Computed values

At the r2SCAN+U level, Sr2CaCu3O6 (space group P4/mmm) shows a heat of formation of -1.93 eV atom⁻¹.
At the DFT (r2SCAN) level, VNi6Rh2 (space group C2/m) shows a heat of formation of -0.12 eV atom⁻¹.
At the r2SCAN+rVV10 level, bismuth thiochloride (space group No. 62) shows a heat of formation of -0.82 eV atom⁻¹. In experiments on it, the formation enthalpy is -208 kJ/mol (give or take 0.023, at 298 K, from decomposition pressures).
At the DFT (r2SCAN) level, AgZn2GaS4 (silver zinc gallium sulfide) (space group No. 121) shows a heat of formation of -0.80 eV atom⁻¹.
At the DFT (r2SCAN) level, intermetallic Mg2Au2Al (space group No. 127) shows a heat of formation of -0.46 eV atom⁻¹.
At the DFT (r2SCAN) level, Zr2CuGeSi3 (space group No. 63) shows a heat of formation of -0.59 eV atom⁻¹.
At the DFT (r2SCAN) level, Ba2GaSn3 (space group Cm) shows a heat of formation of -0.67 eV atom⁻¹.
At the DFT (r2SCAN) level, Hf2TaInC2 (hafnium tantalum indium carbide) (space group No. 194) shows a heat of formation of -0.82 eV atom⁻¹.
According to DFT (r2SCAN), intermetallic Ca2Ir2Zn3 (space group No. 12) has a heat of formation of -0.43 eV atom⁻¹.
According to DFT (r2SCAN), intermetallic LaNb2Co9 (space group No. 166) has a heat of formation of 0.04 eV atom⁻¹.
At the DFT (r2SCAN) level, Pb3P4O13 (space group No. 2) shows a heat of formation of -2.16 eV atom⁻¹.
According to DFT (r2SCAN), CaPtZnGe2 (calcium platinum zinc germanide) (space group No. 119) has a heat of formation of -0.61 eV atom⁻¹.
According to DFT (r2SCAN), intermetallic Ti3Nb2Mn3 (space group No. 71) has a heat of formation of -0.06 eV atom⁻¹.
At the r2SCAN+U level, Ca2NiVO6 (calcium nickel vanadium oxide) (space group No. 11) shows a heat of formation of -2.46 eV atom⁻¹.
At the r2SCAN+rVV10 level, RbCaVS4 (space group P21/m) shows a heat of formation of -1.55 eV atom⁻¹.
At the r2SCAN+rVV10 level, NiInTe2 (space group I-42d) shows a heat of formation of -0.23 eV atom⁻¹.
According to r2SCAN+rVV10, Tl3UPu3Te8 (space group R-3m) has a heat of formation of -1.01 eV atom⁻¹.
At the DFT (r2SCAN) level, intermetallic NbWRhIr (space group No. 119) shows a heat of formation of -0.37 eV atom⁻¹.
According to r2SCAN+rVV10, Rb5Au2OCl (space group No. 71) has a heat of formation of -0.92 eV atom⁻¹.
At the r2SCAN+rVV10 level, NaTl2YCl6 (sodium thallium yttrium chloride) (space group No. 148) shows a heat of formation of -2.02 eV atom⁻¹.
According to r2SCAN+rVV10, C12H2Cl2N8O14 (space group No. 14) has a heat of formation of -0.10 eV atom⁻¹.
According to DFT (r2SCAN), intermetallic Mg3Pd2Ag2 (space group No. 12) has a heat of formation of -0.44 eV atom⁻¹.
At the r2SCAN+rVV10 level, Sr4Fe3IrSi4 (space group Pm) shows a heat of formation of -0.39 eV atom⁻¹.
According to r2SCAN+U, perovskite thulium manganite has a heat of formation of -3.10 eV atom⁻¹.